Simulation summary

## ZrNbAlC (P63mc), Mo substituting for Nb, 1 in 8
PBEsol results
average DOS within approximately ±0.4 eV of the Fermi level: 0.372 states/eV per atom

## Rh₄NiZn (C2/m, #12), (010) face, film thickness 3.9 Å
r2SCAN+rVV10 results
total magnetic moment per atom: 0.7 μB per atom

## LaCo2As2 (I4/mmm), (101) surface, 11.2 Å film
optB86b-vdW results
theoretical band gap E_g: 0.0 eV

## K₂Pb₂AsSb (P3m1, #156), neutral missing Sb atom, periodic cell with 24 atoms
r2SCAN results
avg. 1NN radial relaxation around the defect (+ outward, − inward): -0.489 Å
maximum atomic displacement in the host lattice: 0.489 Å

## cubic BaSi₂, Mg incorporated on the Si sublattice, 1 out of 16
PET-OMat-S (machine-learned potential) results
substitution energy E_sub: 0.2 eV

## TaWMo₃ (Cm, #8), (010) face, film thickness 6.7 Å
r2SCAN results
average nearest-neighbour interatomic distance: 2.677 Å
vertical distance between the film's topmost and bottommost nuclei: 4.523 Å
shortest interatomic distance: 2.654 Å

## La₃Rh₂PtSn₃ (P31m, #157), neutral antisite Sn on the Rh sublattice, periodic cell with 27 atoms
HSE06 results
average DOS within approximately ±0.4 eV of the Fermi level: 0.269 states/eV per atom

## NbAu₂ (Cmcm, #63), (001) face, film thickness 9.6 Å
PET-MAD-S 1.6 (machine-learned potential) results
remark: doubtful: the cells may differ in a second way, such as a distortion that only some of them made, so their differences needn't come from the stated change
γ_surf: 1.2 J m-2

## BaH₅O₃Br (P4/nmm, #129), Cl incorporated on the O sublattice (1-fold site), 1 out of 12
r2SCAN+D3(BJ)-ATM results
substitution energy E_sub: 3.4 eV

## BaY₂NiO₅ (Immm, #71), (100) face, film thickness 5.6 Å
HSE06 results
remark: not the ground state; doubtful: two programs disagree under PBEsol
theoretical band gap E_g: 3.1 eV
expt.: bulk BaY2NiO5 (Immm): band gap 2.3 eV (photoemission and inverse photoemission)

## CaNi₃Cu₂ (P6/mmm, #191), Co incorporated on the Ni sublattice, 1 out of 18
r2SCAN+rVV10 results
average DOS within approximately ±0.4 eV of the Fermi level: 0.797 states/eV per atom
spin polarisation in the vicinity of the Fermi level: -32.38 %
highest spin magnetic moment among all atomic sites: 1.873 Bohr magnetons

## Y₂Pd₅Ag (I4/mmm, #139), neutral antisite Y on the Pd sublattice (next to 8 Pd and 4 Y), 32-atom supercell, referenced to the pure elements
PET-OMat-S (machine-learned potential) results
defect formation energy: 1.2 eV

## TiTaNi₂AlSi₃ (Pmm2, #25)
PBEsol results
E_f: -0.4 eV atom⁻¹

## Mg₂C₃ (C2/m, #12), (100) face, film thickness 18.6 Å
r2SCAN results
ionization potential: 4.1 eV

## InGa₃P₃As (Pm, #6), neutral antisite P on the In sublattice, periodic cell with 32 atoms
evGW0@PBEsol results
remark: doubtful
theoretical largest gap near E_F: 0.726 eV

## Ga₃Al₂As₄Sb (Cm, #8), (010) face, film thickness 6.1 Å
r2SCAN results
γ_surf: 0.8 J m-2

## LiNbFeSn (F-43m), neutral Nb-on-Fe antisite, 32-atom cell
HSE06 results
remark: doubtful: the moment doesn't fit the electron count, so bands are partly filled on this k-mesh
theoretical ε(lowest unoccupied) − ε(highest occupied): 0.000 eV
total magnetization of the cell: 4 Bohr magnetons
highest spin magnetic moment among all atomic sites: 2.374 Bohr magnetons

## ZrPdSi (Pnma, #62), As incorporated on the Si sublattice, 1 out of 8
HSE06 results
substitution energy E_sub: -0.2 eV

## Co3GaN (R-3m)
r2SCAN results
cell length a: 5.265 Å
lattice parameter c: 6.445 Å

## MgBeSi2AsP3 (P1)
HSE06 results
theoretical band gap E_g: 1.8 eV

## Cs₂SrSn₂S₄ (C2/m, #12)
PET-OMAD-S (machine-learned potential) results
E_f: -1.1 eV atom⁻¹

## PbCdSeTe (P1), Al substituting for Pb (next to 3 Se), 1 in 9
HSE06 results
theoretical largest gap near E_F: 1.028 eV
theoretical ε(lowest unoccupied) − ε(highest occupied): 0.000 eV

## AgZnVO₄ (I4̄, #82), (100) face, film thickness 10.1 Å
r2SCAN results
γ_surf: 0.5 J m-2

## Ag₃AuSe₂ (R32, #155), Pb incorporated on the Ag sublattice, 1 out of 12
PBEsol results
average DOS within approximately ±0.4 eV of the Fermi level: 0.173 states/eV per atom

## Ga₂Se₃ (C2/m, #12), neutral interstitial Se, Ga-rich environment, 30 atoms per supercell
HSE06+D3(BJ) results
remark: doubtful: it includes the strain energy of another functional's geometry
defect formation energy: 1.8 eV

## NbIr₃ (Pm3̄m, #221)
PET-MAD-S 1.6 (machine-learned potential) results
mean atomic volume: 15 Å3/atom
expt.: volume 14.75 Å³/atom (diffraction)

## Mg₂Au₉Ag (P4/mmm, #123), Cd incorporated on the Mg sublattice, 1 out of 4
vdW-DF-C09 results
average DOS within approximately ±0.4 eV of the Fermi level: 0.280 states/eV per atom

## K₃BiO₄ (P1̄, #2), (100) face, film thickness 12.1 Å
PBEsol results
γ_surf: 0.4 J m-2

## HfRuPtSi2 (I-4m2), neutral Pt-on-Ru antisite, 45-atom cell
PBEsol results
average DOS within approximately ±0.4 eV of the Fermi level: 0.365 states/eV per atom

## Ta₄GaB (P4/mcc, #124), (110) face, film thickness 8.5 Å
HSE06 results
remark: doubtful: it includes the strain energy of another functional's geometry
γ_surf: 3.1 J m-2

## K₂Ba₂Hg₂BiSb (P4̄m2, #115)
SevenNet-l3i5 (machine-learned potential) results
KBaHgBi–KBaHgSb mixing energy (F4̄3m endmembers as reference): -0.817 meV per atom

## Fe₄ZnGa (C2/m, #12), (110) face, film thickness 7.0 Å
r2SCAN results
average DOS within approximately ±0.2 eV of the Fermi level: 0.565 states/eV per atom
spin polarisation in the vicinity of the Fermi level: -34.80 %
highest spin magnetic moment among all atomic sites: 2.763 Bohr magnetons